Computed values

Calculations on orthorhombic ordered Si0.75Ge0.25O2 in Pmmm, No. 47 with BEEF-vdW yield a volume of 8.5 Å³ per atom.
Calculations on cubic Gd3GaC in Pm-3m, No. 221 with r²SCAN yield a volume of 23.6 Å³ per atom.
Calculations on tetragonal GeS2 in I-42d, No. 122 (+2.4% isotropic strain within the (110) plane) with HISS yield a volume of 24.6 Å³ per atom. Experiment gives unstrained GeS2 (I-42d) a volume of 22.88 Å³/atom (diffraction).
Calculations on rhombohedral MgSiO3 in R3c, No. 161 (under an applied pressure of 6 GPa) with GGA-PBEsol yield a volume of 8.2 Å³ per atom. As measured, MgSiO3 (Pbca) at ambient pressure has a volume of 10.40 Å³/atom (diffraction).
Calculations on Hg2SnSiAs4 in I-42m with TM yield a volume of 25.9 Å³ per atom.
With GGA-PBEsol, we obtain for Sc2InGaN4 in C2/m a volume of 11.1 Å³ per atom.
Calculations on monoclinic Cs2CaCd2Se4 in C2/m, No. 12 (-2% isotropic strain within the (010) plane) with r²SCAN yield a volume of 31.6 Å³ per atom.
Calculations on monoclinic HfTiCN in P2/m, No. 10 with GGA-PBEsol yield a volume of 10.7 Å³ per atom.
With EAM (force field), we obtain for orthorhombic MoPd in Pmma, No. 51 a volume of 16.4 Å³ per atom.
Calculations on rock-salt GaN ([001] axis strained uniaxially by -2%) with r²SCAN yield a volume of 9.4 Å³ per atom. Measurements on unstrained GaN (P63mc) find a volume of 11.52 Å³/atom (diffraction).
With mBEEF, we obtain for monoclinic Au2HgSiS3Te in Cm, No. 8 a volume of 26.7 Å³ per atom.
With r²SCAN, we obtain for hexagonal Ni2InSn in P-6m2, No. 187 a volume of 17.1 Å³ per atom.